DFT results

formula & space group & method & mean atomic volume [Å^3/atom] & measured \\
\hline
SrNbVO6 & P21212 & r2SCAN & 14 & - \\
Tl$_6$Se$_2$S & P31m & HSE06+D3 & 29 & - \\
Ru$_2$MgSe$_5$ & Pmn2$_1$ & r²SCAN+rVV10 & 19 & - \\
MoW$_2$NbTi$_{10}$N$_{14}$ & P1 & r2SCAN & 10 & - \\
Al$_3$NiGe$_3$ & P$\bar{3}$m1 & r2SCAN & 19 & - \\
TaSc$_2$MgS$_6$ & F222 & r²SCAN+rVV10 & 20 & - \\
Ba2SrCaV2W2O12 & R-3 & HSE06 & 13 & - \\
SnInSiN$_3$ & Pnma & r²SCAN+rVV10 & 14 & - \\
CrSiTeO$_7$ & P1 & r²SCAN+rVV10 & 12 & - \\
CaCl$_2$F$_8$ & I422 & r2SCAN & 14 & - \\
Ir$_2$RuO$_7$ & Immm & r²SCAN+rVV10 & 11 & - \\
CuTiSr & Imma & r2SCAN & 23 & - \\
WCuO$_4$ & C2/c & r²SCAN+U & 19 & WCuO4 (P-1): volume 11.02 Å³/atom (diffraction) \\
Sn$_2$InCo & Cmmm & r2SCAN & 22 & - \\
Pd$_2$S$_3$ & Pmmn & rev-vdW-DF2 & 21 & - \\
ZrInCuTe$_4$ & Pm & r²SCAN+rVV10 & 30 & - \\